When zinc-blende cadmium telluride is calculated with r2SCAN, the lattice constant a is 6.558 Å, the density is 5.652 g/cm³, the mean distance to the nearest neighbour is 2.840 Å and the mean distance from Te to its 4 nearest neighbours is 2.840 Å. When it is measured, a = 6.48 Å (β, cubic) and the density is 5.86 g/cm³ (cubic).
When Ta3NbAs4O4 in P1, No. 1 is calculated with PBEsol, the formation energy is -1.30 eV per atom.
When InGa2AlAs4 in Pmm2, No. 25 is calculated with r2SCAN, the lowest optical phonon at the zone centre (negative if imaginary) is 56.89 cm⁻¹.
We ran GW (G0W0 from PBEsol) on K2GeBr4 in C2/m, No. 12 and found that its theoretical smallest direct gap is 4.000 eV.
When Y2Pd4AlGa3 in Amm2 is calculated with r2SCAN+rVV10, the volume is 18.1 Å³ per atom.
We ran r2SCAN on Na2Al2Se3S in P1 and found that its formation energy is -1.27 eV per atom.
We ran PET-OMat-S (machine-learned potential) on Zr2Ni2AlSb in I-42d, No. 122 and found that its elastic constant C44 is 62.44 GPa, its highest zone-centre vibration of the computed cell is 309.6 cm⁻¹, its Poisson's ratio (Hill average) is 0.253, its longitudinal speed of sound in a polycrystal is 5.687 km/s, its transverse speed of sound in a polycrystal is 3.269 km/s and its elastic Debye temperature is 409.5 K.
We ran PBEsol on MgWCl6 in R-3, No. 148 and found that its density of states within about 0.2 eV of the Fermi level is 1.236 states/eV per atom, its shear modulus (Hill average) is 20.52 GPa, its Young's modulus (Hill average) is 49.93 GPa, its elastic constant C11 is 50.61 GPa, its elastic constant C12 is 9.98 GPa and its elastic constant C13 is 21.04 GPa.
When Ga3Al2N4P in R3m (+1% biaxial strain in the (10-10) plane, other dimensions held) is calculated with PBEsol, the density of states within about 0.2 eV of the Fermi level is 0.064 states/eV per atom, the energy relative to the unstrained cell is 2.935 meV/atom and the mean in-plane stress, positive in tension is 3.701 GPa.
We ran r2SCAN on dicobalt silicide in Fm-3m, No. 225 ((001) in-plane biaxial strain of -2%) and found that its volume is 11.7 Å³ per atom. In the lab, unstrained Co2Si (Pnma) shows a volume of 10.89 Å³/atom (diffraction).
When davemaoite (calcium metasilicate) in Pm-3m, No. 221 is calculated with LDA, the volume is 8.8 Å³ per atom. Experimentally, CaSiO3 (P-1) has a volume of 13.23 Å³/atom (diffraction).
We ran PET-MAD-S 1.6 (machine-learned potential) on FrCs3I4 in Cmmm and found that its shear modulus (Hill average) is 4.34 GPa, its Young's modulus (Hill average) is 11.02 GPa, its Poisson's ratio (Hill average) is 0.269, its longitudinal speed of sound in a polycrystal is 1.883 km/s, its transverse speed of sound in a polycrystal is 1.059 km/s and its elastic Debye temperature is 89.34 K.
When Fr4Na4Te3Se in I4mm (+3% uniaxial strain along [110], other dimensions held) is calculated with HSE06, the mean distance to the nearest neighbour is 3.360 Å, the shortest distance from Te to its first shell of neighbours is 3.156 Å and the longest distance from Te to its first shell of neighbours is 3.257 Å.
When LiCu3 in Pm-3m is calculated with r2SCAN, the theoretical band gap is 0.00 eV.
We ran r2SCAN+SOC on Mo2BGe in P63/mmc and found that its theoretical band gap is 0.00 eV.
We ran r2SCAN+rVV10 on SrLa2TiO6 in R-3, No. 148 and found that its formation energy is -3.53 eV per atom.
When CsRb3Au2Bi2 in Pm, No. 6 is calculated with r2SCAN, the formation energy is -0.53 eV per atom.
We ran r2SCAN on rutile-type zirconia ((001) in-plane biaxial strain of +2%) and found that its strain normal to the (001) plane is -1.193 %.
When ordered Zr0.5Ti0.5O2 in I4_1md, No. 109 is calculated with PBEsol (remark: without LO-TO splitting), the highest zone-center phonon frequency is 786 cm⁻¹. Experimentally, Zr0.5Ti0.5O2 (zirconium titanate, Zr/Ti disordered, Pbcn) has a highest zone-centre phonon of 790 cm⁻¹ (powder, Raman spectroscopy).
We ran MACE-MPA-0 (machine-learned potential) on Ti4TaAg3Al2 in P4mm, No. 99 and found that its bulk modulus is 132 GPa.
When LiAg3I4 in I-42m, No. 121 ((001) in-plane biaxial strain of +2%) is calculated with HSE06, the theoretical smallest direct gap is 3.030 eV.
When Mg3Zn2SeTe4 in R3m, No. 160 is calculated with PBEsol, the mean electron effective mass is 0.14 electron masses.
When cesium hexafluoroosmate(V) in R-3, No. 148 (+1.5% uniaxial strain parallel to [1-100]) is calculated with r2SCAN (remark: doubtful: two programs disagree under PBEsol), the volume is 18.0 Å³ per atom.
We ran HSEsol on TiRhNiCu in Pmmm, No. 47 and found that its volume is 12.2 Å³ per atom.